First-principles data

With HSEsol+SOC, we obtain for a 2D form of Sn3HfS4Se4 [Cm] (2-layer) an ionisation energy of 6.70 eV.
With r2SCAN+SOC, we obtain for Al6RhBa [P4/mmm] a DOS within ~0.4 eV of EF of 0.362 states/eV per atom.
Measurements on undoped Ge2SSe (alloy, Pnma) find a band gap of 1.38 eV (polarised absorption and photoreflectance). Calculations on a neutral vacancy on the Ge sublattice (V_Ge) (site 4 of 8) in Ge2SSe [Cm] (simulation box of 48 atoms) with HSE yield a computed max. energy gap near EF of 0.429 eV and a computed occupied-unoccupied gap of 0.000 eV.
With GGA-PBEsol, we obtain for the (110) surface of MnRh5In4 [P4/mmm] (4.5 Å film) a surface formation energy of 1.54 J m-2.